Computed values

Task: estimate the r2SCAN+rVV10 result for SbN2Se2 [C2/m].
Answer: theoretical band gap 0.00 eV

Task: estimate the DFT-HSE06 result for BaZrO3 (BZO) [Imma].
Answer: theoretical band gap 4.70 eV
In experiments on BaZrO3 (perovskite, Pm-3m), the band gap is 5.0 eV (powder, optical spectroscopy).